## Cu2SnS3 in Cc, -1% uniaxial strain along [001]
MACE-MPA-0+D3(BJ) (machine-learned potential) results
strain energy per atom: 0.346 meV per atom
axial stress under uniaxial loading (tensile positive): -0.566 GPa

## Pt2AgGa in #123
r2SCAN results
density of states within about 0.2 eV of the Fermi energy: 0.219 states/eV per atom
mean Fermi speed: 10.97 10⁵ m/s
polycrystalline shear modulus in the Voigt-Reuss-Hill approximation: 54.76 GPa
aggregate Young's modulus Y (VRH): 148.9 GPa
elastic stiffness c11: 275.6 GPa
elastic stiffness c12: 114.2 GPa

## 1T-NbTe2 in P-3m1, at 2 GPa
BEEF-vdW results
remark: without LO-TO splitting
highest phonon wavenumber at q = 0 (without LO–TO splitting): 258 cm^-1
experiment: NbTe2 (monoclinic distorted 1T, C2/m) at ambient pressure: highest zone-centre phonon = 254.1 cm⁻¹ (Raman spectroscopy)

## SrAl4S7 in #15, +2% [010] uniaxial strain
LDA results
computed direct gap E_g,dir: 2.461 eV

## V4In3 in #191, at the lattice parameters of Ti4In3
PBEsol results
lowest Γ-point phonon frequency excluding acoustic modes (imaginary reported as negative): -41.42 cm^-1

## LaFeCoP2 in #119
HSE06 results
elastic stiffness c33: 169.0 GPa
elastic stiffness c44: 95.68 GPa
polycrystalline Poisson's ratio ν (Hill average): 0.218
polycrystalline longitudinal sound velocity: 6.330 km/s
transverse sound velocity v_t of the polycrystalline aggregate: 3.801 km/s
θ_D from elastic constants: 503.5 K

## chalcopyrite MgSiN2 in #122
r2SCAN results
lowest Γ-point phonon frequency excluding acoustic modes (imaginary reported as negative): 304.5 cm^-1
average κ_L at 300 K: 66.79 W/m·K
lattice thermal conductivity κ_⊥ (normal to c) at 300 K: 69.19 W/m·K
κ_L,c(300 K): 62.00 W/m·K
average κ_L at 300 K (isotopically pure): 71.42 W/m·K
experiment: MgSiN2 (Pna21): thermal conductivity = 23 W/(m K) (ceramic, 300 K), thermal conductivity = 21.9 W/(m K) (ceramic)

## TiTa2 in #139
HSE06 results
remark: doubtful: it relaxed to a cell whose proportions differ from the given one's by over 8%
computed bandgap energy: 0.00 eV

## Fe4Ga3Ge in #123
PBEsol results
volumetric mass density: 9.062 g/cm^3
average nearest-neighbor distance: 2.457 Å
length of lattice vector a: 2.848 Å
c-axis length: 11.42 Å
mean first-shell distance ⟨R⟩ for the Fe site: 2.569 Å

## Cs2SCl6 in Fm-3m
PET-OMAD-S (machine-learned potential) results
volume per atom: 29.2 A^3/atom

## Cd2Mg4S5Se in R3m
HSE06 results
computed bandgap energy: 2.95 eV

## Cd2GeSiAs4 in #82
r2SCAN results
volume per atom: 24.6 A^3/atom

## TeSe2 in #12, (100) in-plane biaxial strain of -4.5%, no out-of-plane cell relaxation
rev-vdW-DF2 results
strain energy per atom: 33.68 meV per atom
average in-plane stress (tensile positive): -4.067 GPa

## Mg3Zn3S2Se2Te2 in #1
PBEsol results
volume per atom: 24.9 A^3/atom

## 8H-SiC in P63mc, -0.5% biaxial strain in the (0001) plane
HSE06 results
computed bandgap energy: 2.66 eV
experiment: unstrained SiC (8H, P63mc): band gap = 2.86 eV (indirect, exciton gap)

## TaNb5As2P4 in #44
PBEsol results
remark: without LO-TO splitting
highest phonon wavenumber at q = 0 (without LO–TO splitting): 389 cm^-1